DFT results

When a free-standing 2D crystal of ordered GaTe0.5Se0.25S0.25 is calculated with GGA-PBEsol (remark: doubtful), the E_vac − E_VBM is 4.90 eV.
When CdSiO3 (R-3c) (on the lattice of MgSiO3) is calculated with HSE06@PBE, the calculated minimum vertical band gap is 4.719 eV. Measurements on unstrained CdSiO3 (P21/c) find a band gap of 5.1 eV (powder, 10 K, synchrotron UV-VUV luminescence excitation edge).
When rhombohedral AlTiO3 (R3c, no. 161) is calculated with PET-OMat-S (machine-learned potential), the arithmetic mean of the Voigt and Reuss shear moduli is 88.03 GPa, the VRH Young's modulus is 229.1 GPa, the stiffness matrix element C11 is 349.1 GPa, the stiffness matrix element C12 is 171.6 GPa, the stiffness matrix element C13 is 109.7 GPa and the stiffness matrix element C33 is 276.8 GPa.
We ran PET-OMAD-S (machine-learned potential) on a free-standing 2D crystal of gallium(II) sulfide and found that its average two-dimensional elastic modulus E_2D is 78.78 N/m.
When rhombohedral ScSb3Se3Te3 (R3m, no. 160) is calculated with PBE+D3(BJ) (remark: doubtful), the m_e* is 0.14 mₑ.
We ran optB88-vdW on hexagonal Sn2InAg9 (P-6m2, no. 187) and found that its electronic DOS in a window of about ±0.4 eV centered on the Fermi energy is 0.312 states/eV per atom.
We ran GGA-PBE on trigonal TaSiCSn (P3m1, no. 156) and found that its electronic DOS in a window of about ±0.2 eV centered on the Fermi energy is 0.700 states/eV per atom.
We ran GGA-PBEsol on monoclinic Al2PtCo (P2/m, no. 10) and found that its calculated band gap is 0.00 eV.
When B2 AlSc is calculated with GGA-PBEsol, the bulk modulus is 82 GPa.
When trigonal Sn2AuPd2Ag (P3m1, no. 156) is calculated with LDA (remark: doubtful: it includes the strain energy of another functional's geometry), the E_form is -0.24 eV/atom.
When monoclinic SnSi5C6 (Cm, no. 8) is calculated with GFN1-xTB (tight binding), the m_e* is 0.44 mₑ.
We ran PBE+U on pyrochlore V2Lu2O7 and found that its a is 9.980 angstrom. In experiments on it, a = 9.937 Å (powder XRD).
We ran LDA on rhombohedral BiScO3 (R32, no. 155) and found that its calculated minimum vertical band gap is 2.235 eV.
When cubic AlCoMoTi (F-43m, no. 216) is calculated with GGA-PBE, the softest optical mode frequency at q = 0 (negative if unstable) is 139.9 1/cm.
We ran Tersoff (force field) on monoclinic ordered Si0.5Ge0.5 (Cm, no. 8) and found that its mean atomic volume is 21.3 Å^3/atom.
We ran GGA-PBEsol on HfZr2GeO8 (C222) and found that its calculated band gap is 3.72 eV.
We ran PET-OMat-S+D3(BJ) (machine-learned potential) on rhombohedral VTiO3 (R3c, no. 161) and found that its mean atomic volume is 10.7 Å^3/atom.
We ran GGA-PBE on cubic tungsten trioxide (Im-3, no. 204) (+1.8% shear strain between [001] and [110]) and found that its avg. NN distance r_NN is 1.917 angstrom, its smallest first-neighbour distance of oxygen is 1.917 angstrom and its distance from O to its farthest first-shell neighbor is 1.918 angstrom.
When hexagonal Pd2Ge (P63/mmc, no. 194) (on the lattice of Ni2Ge) is calculated with GGA-PBE, the electronic DOS in a window of about ±0.2 eV centered on the Fermi energy is 0.357 states/eV per atom.
We ran rigid-ion Morse (force field) on alpha-quartz germanium dioxide (P3221, no. 154) (+0.75% uniaxial strain along [1-100]) and found that its mean atomic volume is 16.8 Å^3/atom. In the lab, unstrained GeO2 (P3221) shows a volume of 13.53 Å³/atom (diffraction).
When trigonal PtMnS2 (P-3m1, no. 164) is calculated with SCAN (remark: not the ground state), the calculated band gap is 0.00 eV.
We ran GFN1-xTB (tight binding) on a free-standing 2D crystal of MoSSe and found that its calculated band gap is 1.23 eV.
When orthorhombic ordered Sn0.5Ge0.5N (Ima2, no. 46) (-0.5% biaxial strain in the (001) plane) is calculated with PBE+D3, the hole conductivity effective mass (directional harmonic mean) is 0.618 mₑ.
We ran revPBE on tetragonal Ga2Ir2Ce (I4/mmm, no. 139) (remark: doubtful) and found that its electronic DOS in a window of about ±0.2 eV centered on the Fermi energy is 1.149 states/eV per atom and its electron spin polarization in an energy window around E_F is 46.86 %.